Calculated properties

| Crystal | Space group | lab value | Theory | Result |
|---|---|---|---|---|
| lacunar spinel Nb4GaS8 | - | volume 19.15 Å³/atom (50 K, diffraction) | MACE-MPA-0 (machine-learned potential) | volume 19.9 Å³ per atom |
| C5H10N2S2 | C2/c | - | r2SCAN+D3(BJ) | hole mass (harmonic mean over directions) 2.924 m_e |